Simulation summary

## orthorhombic Ruddlesden–Popper La4Ni3O10 (space group Cmce)
r2SCAN+D4 results
formation energy: -2.74 eV per atom

## KGaSnSe4 (space group I222), on the r2SCAN+rVV10 structure
PBE0 results
theoretical least direct gap: 3.34 eV
expt.: KGaSnSe4 (γ, cubic, Pa-3): band gap = 2.1 eV

## EuZn2P2 (space group P-3m1)
AM05 results
spin moment of Eu: 6.67 μB

## SeO2 (space group P4_2/mbc)
AM05 results
lattice constant a: 8.606 Å
lattice constant c: 5.130 Å
expt.: a = 8.353, c = 5.051 Å (tetragonal)

## Mn3Al2Si3O12 (space group Ia-3d)
AM05 results
elastic constant C33: 279 GPa
elastic constant C44: 79.8 GPa
elastic constant C66: 79.8 GPa
expt.: C44 = 95.2 GPa (spessartite, garnet, single crystal, 298 K, 95 mol% spessartite)

## ZnCr2O4 (space group Fd-3m)
PBE0 results
bulk modulus: 202 GPa
expt.: bulk modulus = 183.1 GPa (spinel)

## LiSrBO3 (space group P21/c)
PBE0 results
lattice constant a: 6.587 Å
lattice constant b: 6.640 Å
lattice constant c: 7.787 Å
cell angle β: 123.70 degrees
expt.: a = 6.476, b = 6.684 Å (diffraction, on the paper's own axes)

## half-Heusler HfPdSn (space group F-43m)
vdW-DF-cx results
volume: 20.7 Å³ per atom
expt.: volume = 20.83 Å³/atom (diffraction)

## YbIn3 (space group Pm-3m)
r2SCAN+D4 results
formation energy: -0.50 eV per atom

## scheelite-type PbMoO4
r2SCAN meta-GGA results
remark: the highest polar mode's
TO phonon at Γ: 766 cm⁻¹

## bismoclite (BiOCl)
DFT-LDA results
formation energy: -1.54 eV per atom
expt.: formation enthalpy = -369 kJ/mol (tetragonal)

## monoclinic GeP
DFT-LDA results
formation energy: -0.02 eV per atom
expt.: formation enthalpy = -21 kJ/mol, or -0.109 eV/atom (298.15 K)